* rhombohedral Sn2SbTe2 (R3m), temperature: 300, bands: hse06, carriers: electrons, doping: 19: perturbation theory (r²SCAN) optical dielectric constant (AMSET input) 39.8
* trigonal BaAl2O4 (barium aluminum oxide) (P-31m): r²SCANh calculated minimum direct band gap 5.99 eV, density ρ 4.21 g/cc, formation energy with respect to competing phases 10 meV per atom; vs expt.: BaAl2O4 (P63): optical gap = 6.5 eV (roughly, at 10 K, by ultraviolet excitation spectroscopy, on a powder), density = 3.99 g/cm³